monoclinic GeO$_{4}$Si$_{3}$Sr$_{12}$ in No. 6, -1.5% [001] uniaxial strain by PET-OMat-S (machine-learned potential) -> mean atomic volume 26.0 A^3/atom
BaBiO3 in Pm-3m, at 1.5 GPa by MACE-MPA-0 (machine-learned potential) -> mean atomic volume 17.1 A^3/atom [observed: BaBiO3 (C2/m) at ambient pressure: volume = 16.42 Å³/atom (diffraction)]
tetragonal Au$_{4}$Bi$_{4}$Sr in No. 87 by PET-OMat-S (machine-learned potential) -> mean atomic volume 28.3 A^3/atom
orthorhombic Se$_{2}$Sn$_{2}$Te$_{3}$Zn$_{3}$ in No. 44 by PET-OMAD-S (machine-learned potential) -> mean atomic volume 24.0 A^3/atom
tetragonal N$_{5}$Sc$_{4}$Zr in No. 87, -1% isotropic strain within the (100) plane by PET-MAD-S 1.6 (machine-learned potential) -> mean atomic volume 11.3 A^3/atom
monoclinic C$_{2}$H$_{4}$O$_{2}$SSe in No. 7, at 1.5 GPa by r2SCAN+rVV10+SOC -> mean atomic volume 10.6 A^3/atom [observed: C2H4O2SSe (Pc) at ambient pressure: volume = 11.87 Å³/atom (173 K, diffraction)]
rock-salt LaN in Fm-3m, at 3 GPa by DFT (PBEsol) -> mean atomic volume 17.7 A^3/atom [observed: LaN (Fm-3m) at ambient pressure: volume = 18.30 Å³/atom (diffraction)]
trigonal CuIr$_{3}$Pd$_{2}$ in No. 164, at 3 GPa by DFT (PBEsol) -> mean atomic volume 13.7 A^3/atom